## VCoSi [Pnma], +1.5% biaxial strain parallel to (001)
DFT-PBEsol results
V/N: 12 Å^3/atom
experiment: unstrained VCoSi (Pnma): volume 12.23 Å³/atom (293 K, diffraction)

## ZrTi3Ge4Si4 [C2], uniaxial strain ε = +1% along [001]
DFT-PBEsol results
V/N: 15 Å^3/atom